The (100) surface of Hg5S4Se (I-4m2) (4.2 Å film) was studied in GGA-PBEsol, where its surface formation energy equals 0.2 J/m². In the lab, SrSnO3 (Pnma) shows a band gap of 3.9 eV (powder, 295 K, UV-Vis-NIR reflectance). cubic SrSnO₃ (Pm3̄m, #221) was studied in r²SCAN, where its computed energy gap equals 2.2 eV. The H_O defect (site 5 of 7) in Na₂Mn₃O₇ (P1̄, #2) (1 in 14) was studied in GGA-PBEsol, where its a equals 6.656 Å, its lattice constant b equals 6.785 Å, its lattice constant c equals 7.534 Å, its average bond length at the dopant site (4 nearest neighbors) equals 2.011 Å and its change in cell volume per atom equals 0.152 %. Within r²SCAN, the Au_Mg defect in CaMgHf₂P₄ (P4/mmm, #123) (1 in 8) is found to have a D(E) averaged from about 0.4 eV below to about 0.4 eV above EF of 0.206 states/eV per atom. The (001) facet of baddeleyite-type NbNO (5.1 Å film) was studied in LDA, where its VBM depth below vacuum equals 6.6 eV. When the (110) surface of GaSb (F-43m) is measured, the ionisation energy is 4.76 eV (single crystal, (110) face, photoelectric threshold). The (110) facet of zinc-blende GaSb (8.8 Å film) was studied in HSE06, where its VBM depth below vacuum equals 4.9 eV. Within MACE-MPA-0 (machine-learned potential), a 2D sheet of Bi₄Sb₂Se₆Te₃ (remark: doubtful: the cell and its end members may not have kept one structure) is found to have a mixing enthalpy ΔH_mix with respect to Bi₂Se₂Te and Sb₂Se₂Te in the same 2D structure of -5.981 meV/atom. A (110) film of ZnSe (about 8 Å thick, with Te for the outermost Se) was studied in RPBE, where its VBM depth below vacuum equals 4.9 eV. In the lab, bulk Ta2O5 (Amm2) shows a band gap of 4.0 eV (powder, diffuse reflectance). The (010) surface of Ta2O5 (Cmmm) (6.5 Å film) was studied in HSE06@PBE, where its computed smallest direct gap equals 4.814 eV. Hg4Zn2Se2STe3 (Pm) was studied in GGA-PBE (remark: doubtful: it includes the strain energy of another functional's geometry), where its formation energy equals -0.3 eV per atom. Within GGA-PBE, the neutral V_Si defect in rutile-type SiO₂ (48-atom cell, Si-rich) is found to have a ΔEf of 13.7 eV. Within MS2, Mg₂ZnO₃ (P3̄m1, #164) (under +1.2% of biaxial strain in the (0001) plane ({111} on the underlying cubic axes)) is found to have a computed width of the largest electronic gap close to EF of 3.492 eV and a computed energy separation between the highest filled and lowest empty states of 3.492 eV.